Simulation summary

formula & symmetry & system & method & remark & result & experiment \\
\hline
Al$_{2}$Sc$_{3}$YN$_{6}$ & #10 & neutral aluminum vacancy (V$_\text{Al}$), 24-atom supercell & BLYP & doubtful: the moment doesn't fit the electron count, so bands are partly filled on this k-mesh & calculated largest eigenvalue gap in the neighborhood of the Fermi level 0.570 eV; calculated occupied-unoccupied gap 0.000 eV & - \\
In5GaSe6 & P3m1 & Al substituting for In (site 2 of 5), 1 in 20 & HSE06+D3(BJ) & - & calculated largest eigenvalue gap in the neighborhood of the Fermi level 1.154 eV; calculated occupied-unoccupied gap 1.154 eV & - \\
chalcopyrite SnCdP$_{2}$ & #122 & - & r2SCAN & - & calculated largest eigenvalue gap in the neighborhood of the Fermi level 0.787 eV; calculated occupied-unoccupied gap 0.787 eV & band gap 1.16 eV (chalcopyrite, 300 K, direct, undoped) \\
gamma-H$_{2}$CdO$_{2}$ & - & substitutional silver impurity at the cadmium site (Ag$_\text{Cd}$), 1 in every 6 substituted & GW (G₀W₀@HSE06) & doubtful & calculated largest eigenvalue gap in the neighborhood of the Fermi level 3.374 eV & H2CdO2 (P-3m1): band gap 4.45 eV (nanostructure, 40 nm, optical absorption) \\
ZnS & #156 & - & r2SCAN & - & calculated largest eigenvalue gap in the neighborhood of the Fermi level 2.754 eV; calculated occupied-unoccupied gap 2.754 eV & ZnS (β, F-43m): band gap 3.6 eV (0 K) \\
In7Te10 & R32 & Fe substituting for In (site 1 of 3), 1 in 14 & HSE06 & doubtful & calculated largest eigenvalue gap in the neighborhood of the Fermi level 0.693 eV; calculated occupied-unoccupied gap 0.602 eV & - \\
BaSi2 & Pnma & Rh substituting for Si (site 2 of 3), 1 in 16 & HSE06 & - & calculated largest eigenvalue gap in the neighborhood of the Fermi level 0.434 eV; calculated occupied-unoccupied gap 0.000 eV & undoped BaSi2 (Pnma): band gap 1.3 eV \\
chalcopyrite InAgTe$_{2}$ & - & substitutional antimony impurity at the silver site (Sb$_\text{Ag}$), 1 in every 8 substituted & r2SCAN & - & calculated largest eigenvalue gap in the neighborhood of the Fermi level 0.570 eV; calculated occupied-unoccupied gap 0.000 eV & undoped InAgTe2 (chalcopyrite, I-42d): band gap 0.96 eV \\
Zn$_{3}$CdS$_{2}$Se$_{2}$ & #6 & - & HISS & - & calculated largest eigenvalue gap in the neighborhood of the Fermi level 2.932 eV; calculated occupied-unoccupied gap 2.932 eV & - \\
SnGeS3 & P21/c & Se substituting for S (site 2 of 3), 1 in 24 & HISS & - & calculated largest eigenvalue gap in the neighborhood of the Fermi level 2.457 eV; calculated occupied-unoccupied gap 2.457 eV & undoped SnGeS3 (P21/c): band gap 2.23 eV \\
orthorhombic GaLaO$_{3}$ & #62 & substitutional europium impurity at the lanthanum site (Eu$_\text{La}$), 1 in every 8 substituted & r2SCAN & - & calculated largest eigenvalue gap in the neighborhood of the Fermi level 3.835 eV; calculated occupied-unoccupied gap 0.591 eV & undoped GaLaO3 (Pnma): band gap 4.4 eV \\
ZnCd$_{3}$SSe$_{3}$ & #156 & substitutional tellurium impurity at the selenium site (Te$_\text{Se}$) (site 2 of 3), 1 in every 12 substituted & HISS & - & calculated largest eigenvalue gap in the neighborhood of the Fermi level 1.763 eV; calculated occupied-unoccupied gap 1.763 eV & - \\